With HSE06, we obtain for Na3TaSe4 (space group I-43m) a calculated bandgap energy of 2.44 eV.

In experiments on CdCl2 (R-3m), the band gap is 6.4 eV (single crystal, near-normal-incidence reflectance). Calculations on CdCl2 (space group R-3m) with DD-RSH-CAM with spin-orbit coupling yield a calculated bandgap energy of 6.57 eV.

With HSE06, we obtain for WMo2Se6 (space group P-6m2) a calculated bandgap energy of 1.68 eV.

With HSE06, we obtain for KZnAs (space group P-6m2) a calculated bandgap energy of 1.06 eV.

Calculations on KNb2Cl11 (space group P-1) with HSE06 yield a calculated bandgap energy of 3.18 eV.

Calculations on Tl2ReNCl4 (space group P4mm) with HSE06 yield a calculated bandgap energy of 1.88 eV.

Calculations on VBO4 (space group I-4) with r²SCAN yield a calculated bandgap energy of 3.31 eV.

Calculations on Li2PdGa (space group F-43m) with GGA-PBEsol yield a calculated bandgap energy of 0.00 eV.

With HSE06, we obtain for HgCdGeTe4 (space group I-4) a calculated bandgap energy of 0.91 eV.

With r²SCAN+rVV10, we obtain for Rb2PbSnBr6 (space group Fm-3m) a calculated bandgap energy of 1.12 eV.

With HSE06, we obtain for KAgTeO3 (space group R3c) a calculated bandgap energy of 4.08 eV.

Experimentally, Pb0.5Sr0.5TiO3 (alloy) has an optical gap of 3.55 eV (film). With HSE06, we obtain for SrPbTi2O6 (space group P4mm) a calculated bandgap energy of 2.79 eV.